DFT results

According to PET-OMat-S (machine-learned potential), rock-salt AlAs in Fm-3m has an E<sub>f</sub> of -0.2 eV per atom. In the lab, AlAs (F-43m) shows a formation enthalpy of -116.3 kJ/mol (298.15 K).
At the DFT (PBEsol) level, Bi<sub>3</sub>SbSe<sub>2</sub>Te<sub>4</sub> in Cm shows an E<sub>f</sub> of -0.2 eV per atom.
At the DFT (r2SCAN) level, a (001) slab of MoPt2-type VNi<sub>2</sub> (15.0 Å film) shows a N(E) within ~0.2 eV of E<sub>F</sub> of 1.056 states/eV per atom.
According to DFT (LDA), a Ti<sub>Al</sub>[0] center in Ti<sub>3</sub>AlN<sub>4</sub> in P-43m (32-atom cell, from the pure elements) (remark: doubtful: it includes the strain energy of another functional's geometry) has a formation energy of -1.6 eV.
At the PBE+D3(BJ) level, LuVAs<sub>2</sub>Cl<sub>2</sub> in Pm shows an E<sub>f</sub> of -0.9 eV per atom.
At the DFT (PBE) level, In₈TeSeS₆ in No. 8 shows an average volume per atom of 28 Å³/atom.
At the DFT (PBE) level, a (100) slab of VNbO<sub>4</sub> in Imm2 (4.0 Å film) shows an ionization energy of 4.3 eV.
At the DFT (LDA) level, YNiAl in P-62m shows an average volume per atom of 17 Å³/atom.
According to DFT (PBEsol), a (100) slab of Ag in C2/m (10.3 Å film) has a calculated band-gap energy of 0.0 eV. Experimentally, bulk Ag (Fm-3m) has a band gap of 0 eV (a metal, no gap).
According to DFT (PBE), the (010) surface of Y2ScNbO7 in Cm (4.8 Å film) has an E<sub>vac</sub> − E<sub>CBM</sub> of 1.8 eV.
According to DFT (PBEsol), KAgCu<sub>6</sub>O<sub>4</sub> in R-3m has a ρ<sub>calc</sub> of 5.440 g/cm³, a mean nearest-neighbour distance of 1.906 Å, a lattice parameter a of 5.989 Å, a length of lattice vector c of 17.46 Å and an avg. distance from Ag to its 2 NNs of 2.288 Å.
At the DFT (PBEsol) level, a neutral Mg-on-Zn antisite in Mg2ZnO3 in Pmmm (48-atom cell, from the pure elements) shows a formation energy of -2.9 eV.
According to DFT (PBE), cubic perovskite BaTiO<sub>3</sub> has a lattice parameter a of 4.027 Å, a ρ<sub>calc</sub> of 5.929 g/cm³, a mean nearest-neighbour distance of 2.180 Å and an avg. distance from Ba to its 12 NNs of 2.848 Å. Experimentally, BaTiO3 (Pm-3m) has a = 3.98 Å (E2_1 (perovskite type)) and a density of 6.02 g/cm³ (cubic).
According to DFT (PBE), a (110) slab of SnGe in F-43m (10.8 Å film, hydrogen-capped) has an ionization energy of 4.5 eV.
According to DFT (PBE), a (11-20) film of ScAlN2 (about 8 Å thick ({110} on the underlying cubic axes)) has an ionization energy of 3.7 eV.
At the AM05 level, SrMg2FeH8 in P-3m1 (remark: doubtful: it includes the strain energy of another functional's geometry) shows an E<sub>f</sub> of -0.4 eV per atom.